r²SCAN run on Al5C3N (P63mc) finished: cell volume per atom = 11.3 Å³ per atom [expt.: volume 11.22 Å³/atom (diffraction)]
r²SCAN run on eta-carbide-type Ti3Cu3O finished: cell volume per atom = 12.4 Å³ per atom [expt.: volume 12.68 Å³/atom (diffraction)]
r²SCAN run on Y2Nb2C3 (R-3m) finished: cell volume per atom = 15.3 Å³ per atom
r2SCAN+U+rVV10 run on inverse spinel magnesium ferrite (#74) finished: cell volume per atom = 10.4 Å³ per atom [expt.: MgFe2O4 (P4122): volume 9.98 Å³/atom (diffraction)]
r2SCAN+U run on CaMn4O8 (#2) finished: cell volume per atom = 12.7 Å³ per atom
HSEsol run on Sr7MgHg8S16 (#2) finished: cell volume per atom = 28.9 Å³ per atom
r²SCAN run on BiOS (#64) finished: cell volume per atom = 18.3 Å³ per atom
r²SCAN run on akimotoite (MgSiO3) (R-3) finished: cell volume per atom = 8.8 Å³ per atom [expt.: volume 8.75 Å³/atom (diffraction)]